| Formula | Space group | System | measured | Theory | Remark | Volume per atom [Å3/atom] |
|---|---|---|---|---|---|---|
| half-Heusler TiIrSb | F-43m | uniaxially strained by -2.4% along [110] | - | DFT-r2SCAN | - | 19 |
| Sc<sub>3</sub>Te<sub>2</sub>Se | P-3m1 | - | - | DFT-r2SCAN | - | 24 |
| Ti5Si | Cmmm | - | - | DFT (LDA) | doubtful: it relaxed to a cell whose proportions differ from the given one's by over 8% | 15 |
| SbSF | Pnma | - | - | DFT (LDA) | - | 17 |
| CsAgCaTe<sub>2</sub> | I-4m2 | - | - | DFT-r2SCAN | - | 38 |
| CaMgS2 | Cmcm | - | - | DFT-PBEsol | - | 22 |
| YAgIn5 | P4/mmm | - | - | DFT-r2SCAN | - | 25 |
| SrOs<sub>2</sub>O<sub>6</sub> | P-31m | - | - | DFT-r2SCAN | - | 14 |
| Ga2O3 | Pbcn | +2% uniaxial strain along [001] | unstrained Ga2O3 (C2/m): volume = 10.44 Å³/atom (273 K, diffraction) | DFT-HSE06 | - | 9 |
| La<sub>3</sub>SnO | Pm-3m | - | - | DFT-HSE06 | - | 26 |
| gamma-WO<sub>3</sub> | - | - | volume = 13.24 Å³/atom (diffraction) | DFT-PBEsol | - | 14 |
| IrCuZnSn | I-4m2 | - | - | PET-OMAD-S (machine-learned potential) | - | 15 |
| Ac<sub>2</sub>O<sub>3</sub> | P-3m1 | at p = 16 GPa | Ac2O3 (P-3m1) at ambient pressure: volume = 18.16 Å³/atom (diffraction) | PBEsol+SOC | - | 16 |
| CrFeCoSn | F-43m | - | - | PET-OMat-S (machine-learned potential) | - | 13 |
| Ga<sub>4</sub>P<sub>2</sub>AsSb | Pmm2 | - | - | GFN1-xTB (tight binding) | - | 24 |
| BaPd<sub>2</sub>Au<sub>4</sub> | I4/mmm | - | - | r2SCAN+SOC | - | 20 |
| ScInN2 | I41/amd | +0.75% biaxial strain in the (001) plane | - | PET-MAD-S 1.6+D3(BJ) (machine-learned potential) | - | 12 |
| CdAl2SeTe3 | P1 | +1.5% uniaxial strain along [010] | - | PET-OMat-S (machine-learned potential) | - | 32 |
| BaSiF<sub>6</sub> | Fm-3m | under biaxial strain of +4.5% in the (001) plane | unstrained BaSiF6 (R-3m): volume = 13.08 Å³/atom (diffraction) | PET-MAD-S 1.6 (machine-learned potential) | - | 21 |
| NaInF<sub>2</sub>Cl<sub>2</sub> | P4/mmm | - | - | PET-MAD-S 1.6 (machine-learned potential) | - | 23 |
| VNi | P2/m | - | - | vdW-DF3-opt1 | - | 11 |
| Ta3Sn | Cmmm | - | Ta3Sn (Pm-3n): volume = 18.36 Å³/atom (diffraction) | SOGGA | - | 18 |
| Hf<sub>2</sub>ZrTaSi<sub>2</sub> | Fmm2 | - | - | r2SCAN+SOC | - | 18 |
| Sr<sub>2</sub>NiAuP<sub>2</sub> | P-6m2 | - | - | DFT-r2SCAN | - | 22 |